DFT results

## Pt2Ni2SiGe3 (Pm), +0.5% uniaxial strain along [001]
PBE results
volume: 15.2 Å³ per atom

## cubic Rb2KInF6, biaxially strained by +2.4% in the (001) plane
r²SCAN results
volume: 19.8 Å³ per atom
measured: unstrained Rb2KInF6 (Fm-3m): volume 18.78 Å³/atom (298 K, diffraction)

## monoclinic Zr2NbWC4 (No. 12)
r²SCAN results
energy of formation: -0.72 eV per atom

## Cd2AsI, sheet
PBE results
energy of formation: -0.30 eV per atom

## Mn2P2O7 (P21/c), +1.6% biaxial strain in the (001) plane, other dimensions held
HSE06 results
remark: not the ground state
computed band gap: 4.57 eV

## cubic Cd3HgTe4 (No. 215), at 8 gigapascals
Stillinger-Weber (force field) results
volume: 29.1 Å³ per atom

## monoclinic CuBSe2 (No. 8), at 5 gigapascals
optB88-vdW results
computed band gap: 0.00 eV

## rhombohedral MgZnO2 (No. 160), at 3 gigapascals
PBE results
static permittivity: 7.5

## Cr3Te (Fm-3m)
PW91 results
remark: doubtful
energy of formation: 0.45 eV per atom

## tetragonal MoH (No. 131)
SevenNet-l3i5 (machine-learned potential) results
remark: doubtful: it relaxed to a cell whose proportions differ from the given one's by over 8%
volume: 9.8 Å³ per atom

## hydrophilite (CaCl2)
GW (G0W0 from PBE) results
remark: doubtful: the cell may not be fully relaxed
computed band gap: 8.56 eV
measured: band gap 10.5 eV (single crystal, XPS and quantum yield)

## InGa2Al3Sb6 (P31m)
PET-MAD-S 1.6 (machine-learned potential) results
energy of formation: -0.23 eV per atom

## monoclinic Pt2Pd2GeSi3 (No. 6)
PET-OMat-S (machine-learned potential) results
energy of formation: -0.56 eV per atom

## orthorhombic SnGe2SiO8 (No. 47), +1% [010] uniaxial strain
rigid-ion Morse (force field) results
energy relative to the unstrained cell: 1.134 meV/atom
uniaxial stress, positive in tension: 3.690 GPa

## orthorhombic W2MoSi6 (No. 21), biaxially strained by -2.4% in the (100) plane
PBEsol results
lattice constant a: 4.631 Å
lattice constant b: 7.740 Å
lattice constant c: 6.432 Å
density: 9.106 g/cm³
mean distance to the nearest neighbour: 2.506 Å
shortest distance from Si to its first shell of neighbours: 2.500 Å

## tetragonal Cu2ZnHfS4 (No. 82)
PBEsol results
volume: 19.2 Å³ per atom